Simulation summary

rhombohedral PbB$_2$SiO$_6$ (R$\bar{3}$) was studied in SevenNet-0 (machine-learned potential), where its mean atomic volume equals 11 Å³ per atom.
Within SevenNet-0 (machine-learned potential), Hf2SiNb2N5 (Immm) is found to have a formation energy from the elements of -1.0 eV atom⁻¹.
Within WC, beta-tin monotelluride (under biaxial strain of +1% in the (001) plane) is found to have a mean atomic volume of 32 Å³ per atom. Experimentally, unstrained SnTe (Fm-3m) has a volume of 31.11 Å³/atom (diffraction).
Within CHGNet 0.3.0 (machine-learned potential), zinc-blende gallium(III) arsenide (F$\bar{4}$3m) is found to have an isotropic shear modulus μ (Hill approximation) of 8.30 GPa, an aggregate Young's modulus Y (VRH) of 19.93 GPa, an elastic stiffness constant C$_{11}$ of 21.24 GPa, an elastic stiffness constant C$_{12}$ of 6.04 GPa, an elastic stiffness constant C$_{44}$ of 8.80 GPa and a Poisson's ratio from the Hill-averaged bulk and shear moduli of 0.201. Experimentally, GaAs (F-43m) has a shear modulus of 46.6 GPa, a Young's modulus of 120 GPa (zincblende), a C11 of 122.1 GPa (298 K), a C12 of 53.8 GPa (zincblende, 300 K, recommended value), a C44 of 59.4 GPa (zinc blende) and a Poisson's ratio of 0.24.
CrMo3O12 (Pm) (+0.5% uniaxial strain along [010]) was studied in rVV10, where its mean atomic volume equals 13 Å³ per atom.
cubic vanadium(IV) sulfide (Pa$\bar{3}$) was studied in PBEsol, where its a equals 5.760 Å, its density equals 4.000 g/cm3, its mean distance to the closest neighbouring atom equals 2.376 Å, its shortest S–neighbor distance in the first coordination shell equals 2.376 Å and its longest center-to-vertex distance in the S coordination polyhedron equals 2.641 Å.
Within PBE, rhombohedral Mn$_2$NH (R$\bar{3}$m) is found to have a mean atomic volume of 8 Å³ per atom.
Sr2RhO4 (I4/mmm) (at 10 GPa) was studied in PBE, where its electronic DOS in a window of about ±0.2 eV centered on the Fermi energy equals 0.533 states/eV per atom, its spin polarization around the Fermi energy equals -13.17 % and its maximum spin magnetic moment on a single atom equals 0.317 μ_B.
Within PBEsol, Pb2ZrNbO6 (P4/mmm) is found to have a density of 8.418 g/cm3, a mean distance to the closest neighbouring atom of 2.198 Å, an a of 4.091 Å, a lattice constant c of 8.188 Å and a Zr-site bond length averaged over the 6 nearest neighbours of 2.064 Å.
wurtzite gallium(III) nitride (P6$_3$mc) (under biaxial strain of +1% in the (0001) plane) was studied in HSE06@PBE, where its theoretical electronic band gap equals 3.1 eV. Experiment gives unstrained GaN (wurtzite, P63mc) a band gap of 3.5 eV.
cubic NaTe$_2$O$_6$ (Fd$\bar{3}$m) was studied in r2SCAN, where its formation energy from the elements equals -1.1 eV atom⁻¹.
Within PET-OMAD-S (machine-learned potential), trigonal Nb$_2$Si$_4$C$_3$Ge$_3$ (P3m1) is found to have a K$_0$ of 114 GPa.
Within PBE, rhombohedral Ni$_3$CoSi$_8$ (R$\bar{3}$m) (+3.38% shear, axes [1$\bar{1}$00] and [11$\bar{2}$0]) is found to have an electronic DOS in a window of about ±0.4 eV centered on the Fermi energy of 0.236 states/eV per atom, a strain energy of 3.339 meV per atom and a τ$_{shear}$ of 2.430 GPa.
Within PBEsol, tetragonal tantalum tetratelluride (P4/mcc) (under biaxial strain of -1.2% in the (001) plane) (remark: without LO-TO splitting) is found to have a highest-frequency Γ mode without LO–TO splitting of 184 1/cm.
Within r2SCAN, Ti2Mn6AgO13 (R-3) is found to have a net magnetic moment μ of 1.1 Bohr magnetons per atom.
Within LDA, trigonal MoTaN (P3m1) is found to have an electronic DOS in a window of about ±0.2 eV centered on the Fermi energy of 0.592 states/eV per atom and an avg. Fermi velocity v$_F$ of 5.746 10⁵ m/s.
Within LDA, trigonal Ge$_2$Sn (P$\bar{3}$m1) (remark: without LO-TO splitting) is found to have a highest-frequency Γ mode without LO–TO splitting of 261 1/cm.
rock-salt tin(II) selenide (in the PbSe lattice) was studied in HSE03 (remark: doubtful: the step to a band edge, which was taken from another method's bands, may not hold here), where its theoretical electronic band gap equals 0.0 eV. Experimentally, unstrained SnSe (Pnma) has a band gap of 0.9 eV (approximate).
Within PBEsol, tetragonal Ni$_2$CaSi$_2$ (I4/mmm) is found to have a mean atomic volume of 15 Å³ per atom.
barium monoferrite (Fe$_2$BaS$_4$) (-1% uniaxial strain parallel to [100]) was studied in CHGNet 0.3.0 (machine-learned potential), where its strain energy equals 0.035 meV per atom and its uniaxial tensile stress (negative in compression) equals -0.056 GPa.
Sn2PO4Cl (Ama2) (+1.6% biaxial strain in the (001) plane) was studied in PBE, where its electron effective mass m* equals 0.58 m0.
A sheet of WSe2 (on the lattice of WS2) was studied in HSE06@PBE, where its IP equals 5.1 eV.
Within PBE, tetragonal Ti$_2$PbBaO$_6$ (I4mm) is found to have a mean atomic volume of 14 Å³ per atom.
orthorhombic ReMo$_3$S$_8$ (Pmm2) (under biaxial strain of -1% in the (010) plane) was studied in r2SCAN+D3(BJ), where its electronic DOS in a window of about ±0.4 eV centered on the Fermi energy equals 0.235 states/eV per atom, its strain energy equals 2.783 meV per atom and its mean in-plane normal stress in the tension-positive convention equals -2.436 GPa.